Simulation summary

4H-zinc sulfide, initial space group P63mc, form 2; PBE+D3(BJ); calculated band gap 2.26 eV; vs expt.: band gap 3.85 eV (4H)
rhombohedral CuI (copper(I) iodide) in R3m; SevenNet-0+D3(BJ) (machine-learned potential); volume 26.5 Å^3/atom; vs expt.: CuI (F-43m): volume 27.74 Å³/atom (diffraction)
orthorhombic SeTe2Zn3 in Cmc21; PBE; distance from Te to its farthest first-shell neighbor 2.674 Å
alpha-cristobalite GeO2 in P41212; rVV10 (remark: doubtful: it includes the strain energy of another functional's geometry); ΔE_f -1.61 eV/atom; vs expt.: GeO2 (phase not stated): formation enthalpy -129.2 kcal/mol (298 K, apparently amorphous form, calorimetry)
rhombohedral bismuth ruthenium iron oxide BiRuFe2O6 in R3, P = 5 GPa; PW91 (remark: not the ground state); magnetic moment per atom 0.67 μB/atom
Ca2Fe2O5 in Cc; PBE+U; lattice parameter a 15.81 Å; b-axis length 5.669 Å; lattice constant c 5.477 Å; β angle of the conventional unit cell 110.3 degrees
orthorhombic tin lead silicide Sn3Pb3Si2 in Pmm2, P = 0.5 GPa; r2SCAN; DOS within ~0.2 eV of E_F 0.156 states/eV per atom
zinc-blende titanium carbide in F-43m; PBE; ρ 3.760 g/cm3; mean nearest-neighbour distance 2.048 Å; lattice parameter a 4.729 Å; mean Ti-site bond distance (CN = 4) 2.048 Å; vs expt.: TiC (face-centred cubic, Fm-3m): density 4.93 g/cm³ (298 K)
alpha-tungsten; TPSS; DOS within ~0.2 eV of E_F 0.447 states/eV per atom; mean Fermi velocity ⟨v_F⟩ 8.131 10⁵ m/s; VRH shear modulus G 162.0 GPa; Hill Young's modulus E_H 416.0 GPa; elastic stiffness constant C11 541.3 GPa; elastic stiffness constant C12 211.5 GPa; vs expt.: shear modulus 150 GPa (approximate), Young's modulus 410 GPa (bcc), C11 512.6 GPa (single crystal, 293 K, ultrasonic), C12 198 GPa (cubic, single crystal, 293 K)
WMoN2 in Pmm2, +1.5% shear strain between [001] and [100]; LDA; DOS within ~0.2 eV of E_F 0.517 states/eV per atom
ordered MoSe1.5S0.5, ultrathin sheet; PBE (remark: doubtful); conduction band minimum below the vacuum level 4.12 eV
tetragonal tantalum manganese phosphide TaMnP in P4/nmm; AM05 (remark: doubtful: it includes the strain energy of another functional's geometry); ΔE_f -0.80 eV/atom
LiLaRu2O6 in Imm2; r2SCAN; ρ 6.467 g/cm3; mean nearest-neighbour distance 2.032 Å; lattice parameter a 5.493 Å; b-axis length 7.604 Å; lattice constant c 5.459 Å; mean Li-site bond distance (CN = 5) 2.227 Å
cubic HfN (hafnium nitride) in F-43m, (001)-plane biaxial strain: +2.4%; PBE; calculated band gap 0.00 eV; vs expt.: unstrained HfN (Fm-3m): band gap 0 eV (a metal, no gap)
tetragonal strontium hafnium titanium oxide Sr2HfTiO6 in P4/mmm, +3% uniaxial deformation along [100]; mBJ; CBM effective mass 0.96 mₑ
TiPI in P3m1; vdW-DF2; bulk modulus B_0 28 GPa